Simulation summary

Crystal & Symmetry & Case & Method & Remark & Calculated smallest valence-to-conduction band gap at the same k-point [eV] & experimental value \\
\hline
rhombohedral GeSb₂Se₄ & R3m & - & LDA & doubtful & 0.404 & - \\
ZnSiN2 & R3m & (11-20) surface, 7.6 Å film & PBEsol & - & 1.230 & - \\
orthorhombic Li₂GeO₃(110) surface & Cmc2₁ & 14.3 Å thick film & RPBE & - & 3.526 & bulk Li2GeO3 (Cmc21): optical gap 6.0 eV \\
InP & - & slab cut parallel to the (110) plane, slab thickness of about 8 Å & PBE0@PBE & - & 2.648 & - \\
tetragonal rutile SnO₂(100) surface & - & 9.6 Å thick film & PW91 & - & 1.075 & bulk SnO2 (P42/mnm): band gap 3.6 eV (300 K, optical) \\
tetragonal TiZrSr₂O₆(100) surface & I4/m & 5.6 Å thick film & PBEsol & - & 3.634 & - \\
cubic SnPtS & P2₁3 & - & HSE06 & - & 1.427 & - \\
orthorhombic TiGeO₄(010) surface & Cmmm & 6.5 Å thick film & PBE & - & 1.824 & - \\
rhombohedral BiSbI₆ & R3 & - & HSE06@PBE & - & 2.710 & - \\
monoclinic LaBa₂SbO₆(010) surface & C2/m & 9.1 Å thick film & PBE+D3(BJ) & - & 2.137 & - \\
orthorhombic Al₃PAs₂(010) surface & Imm2 & 12.0 Å thick film & HSE06@PBE & - & 2.252 & - \\
monoclinic AlGaInAs₃ & Cm & - & PBE+D3 & - & 0.439 & - \\
rhombohedral Bi₂Te₃ & R3̄m & ultrathin sheet, number of layers: 1 & PBE0@PBE & - & 2.413 & bulk Bi2Te3 (R-3m): smallest direct gap 0.18 eV \\
monoclinic Al₃Ga₂P₂As₃(010) surface & Cm & 4.0 Å thick film & SCAN & - & 2.364 & - \\
α-quartz SiO2 & P3221 & (0001) surface, 7.3 Å film & HSE06 & - & 5.183 & bulk SiO2 (P42/mnm): optical gap 8.75 eV (single crystal, 290 K, optical absorption threshold) \\
rhombohedral GeBiSbSe₄ & R3m & ultrathin sheet, number of layers: 1 & HSE06 & - & 0.703 & - \\
monoclinic NbAlAs₂Br₂ & Pm & - & HSE06@PBE & - & 1.153 & - \\
Mg3ZnO4 & C2/m & (010) surface, 7.6 Å film & HSE06 & - & 2.738 & - \\
orthorhombic AlGaInP₃(010) surface & Imm2 & 4.0 Å thick film & HSE06@PBE & - & 2.478 & - \\
orthorhombic Ge₂N₂O(010) surface & Cmc2₁ & 5.8 Å thick film & HSE06@PBE & - & 2.715 & - \\
rhombohedral NbCsF₆ & R3̄ & - & HSE06@PBE & - & 8.319 & - \\
cubic ZnSe(110) surface & - & 4.0 Å thick film & HSE06@PBE & - & 3.413 & bulk ZnSe (F-43m): band gap 2.6 eV (300 K) \\
W3S4Se2 & Cm & - & HSE06 & - & 1.716 & - \\
Si3Ge2Sn & Imm2 & (010) surface, 4.0 Å film, hydrogen-capped & PBEsol & - & 1.454 & - \\
rhombohedral KO₃Br(112̄0) surface & R3m & 17.8 Å thick film & r2SCAN & - & 4.379 & - \\
trigonal ZrCaO₃(112̄0) surface & P3m1 & 7.1 Å thick film & HSE06@PBE & - & 4.938 & - \\
wurtzite CdS(112̄0) surface & - & 4.2 Å thick film & HSE06@PBE & - & 3.232 & bulk CdS (P63mc): band gap 2.4 eV (295 K) \\
orthorhombic ordered Hf₀.₅Zr₀.₅O₂(010) surface & Pmmn & 3.6 Å thick film & PBE & - & 3.749 & - \\
wurtzite AlN & P63mc & (10-10) surface, 10.8 Å film & PBE0@PBE & - & 4.751 & bulk AlN (2H, P63mc): band gap 6.2 eV (300 K) \\
trigonal AlGaPAs(112̄0) surface & P3m1 & 7.9 Å thick film & PBEsol & - & 1.587 & - \\
tetragonal ordered Sn₀.₅Si₀.₅O₂ & P4̄2₁m & - & r2SCAN & - & 2.906 & - \\
orthorhombic InS & Pnnm & - & r2SCAN+D4 & - & 1.996 & smallest direct gap 2.58 eV (orthorhombic, single crystal, 10 K, optical absorption) \\